DFT results

Crystal  Symmetry  Case  Functional  Remark  Result  measured
tetragonal PbTiO3  P4mm  +1% biaxial strain in the (001) plane  PBE  doubtful: it relaxed to a cell whose proportions differ from the given one's by over 8%  effective mass of electrons 1.02 m_0  -
1T-TaSe2  P-3m1  -3% biaxial strain in the (0001) plane  r2SCAN+rVV10  -  min. optical phonon freq. at Γ (imag. as negative) 159.2 cm⁻¹  -
NaCl-type ZrAs  -  -  PBEsol  -  cell volume per atom 19.7 Å³/atom  ZrAs (P63/mmc): volume 20.16 Å³/atom (diffraction)
W2Mo2Se3STe4  -  sheet, +1.5% biaxial strain in its plane  PET-OMat-S (machine-learned potential)  -  E_strain 5.741 meV/atom; avg. in-plane σ2D (tension > 0) 1.755 N/m  -
SnGePb4  P3m1  at 1 GPa  r²SCAN  -  average DOS within approximately ±0.2 eV of the Fermi level 0.188 states/eV per atom  -
GaBi3Se3Te3  -  sheet  PBE  doubtful  EA 4.93 eV  -
ordered Ga0.5Al0.5P  P-4m2  under uniaxial strain of +3% in the [100] direction, other dimensions fixed  PBEsol  -  avg. NN distance rNN 2.374 angstrom; shortest center-to-vertex distance in the P coordination polyhedron 2.374 angstrom; largest P–ligand distance in the first coordination shell 2.397 angstrom  -
GeSi5  P-3m1  -  PBEsol  -  cell volume per atom 20.4 Å³/atom  -